DFT results

Q: What does PBE0@PBE give for HfOS in P213?
A: The calculated Eg is 4.83 eV.

Task: estimate the DFT-PBEsol result for lanthanum scandium aluminum oxide (La2ScAlO6) in P4/mmm, No. 123 (at 3 GPa).
Answer: calculated Eg 2.85 eV

Q: What does DFT-PBEsol give for tungsten titanium oxide (WTiO4) in Pnc2, No. 30 (-2.4% uniaxial strain along [100], other dimensions held)?
A: The calculated Eg is 0.00 eV.

Task: estimate the PBE+D3(BJ) result for AgNaB2Se4 in I422, No. 97 (at 8 GPa).
Answer: calculated Eg 1.07 eV

In experiments on NiCl2 (R-3m), the band gap is 4.7 eV (single crystal, 100 K, photoconductivity).
Q: What does DFT (LDA) give for NiCl2 (nickel dichloride) in P-3m1, No. 164?
A: The calculated Eg is 0.43 eV.

Task: estimate the DFT-PBEsol result for Nb4HfC2N3 in R3m, No. 160.
Answer: calculated Eg 0.00 eV

Task: estimate the HSE06@PBE result for AlB2N3 in Cm.
Answer: calculated Eg 4.06 eV

Q: What does HSE06@PBE give for Mg4Pb4S7Se in Cm, No. 8?
A: The calculated Eg is 1.87 eV.

Q: What does MS2 give for InBC in P-6m2?
A: The calculated Eg is 0.00 eV.

Task: estimate the PBE+D3 result for Mg4SiGe in R-3m, No. 166 (+1.6% biaxial strain in the (0001) plane, other dimensions held) (remark: doubtful: the gap is so narrow that the bands may be crossed or inverted).
Answer: calculated Eg 0.14 eV

Q: What does GW (G₀W₀@PBE) give for Bi2O2Se in I4/mmm?
A: The calculated Eg is 0.94 eV.

Q: What does r2SCAN+rVV10 give for NbTiSiGe in Pmm2, No. 25 (-2% biaxial strain in the (001) plane)?
A: The calculated Eg is 0.00 eV.

Q: What does WC give for TlCu2LaBa2O7 in Pmm2, No. 25?
A: The calculated Eg is 0.00 eV.

Q: What does DFT-r2SCAN give for HgCdAsBr in R3m, No. 160 (-3.6% uniaxial strain along [0001])?
A: The calculated Eg is 0.00 eV.

As measured, unstrained C (diamond, Fd-3m) has a band gap of 5.4 eV (298 K).
Q: What does GW (G₀W₀@PBE) give for cubic diamond (carbon) (-1.5% uniaxial strain along [110])?
A: The calculated Eg is 5.28 eV.

Task: estimate the DFT-PBEsol result for niobium iron cobalt silicide (NbFeCoSi) in F-43m, No. 216 (+1.5% uniaxial strain along [110]).
Answer: calculated Eg 0.00 eV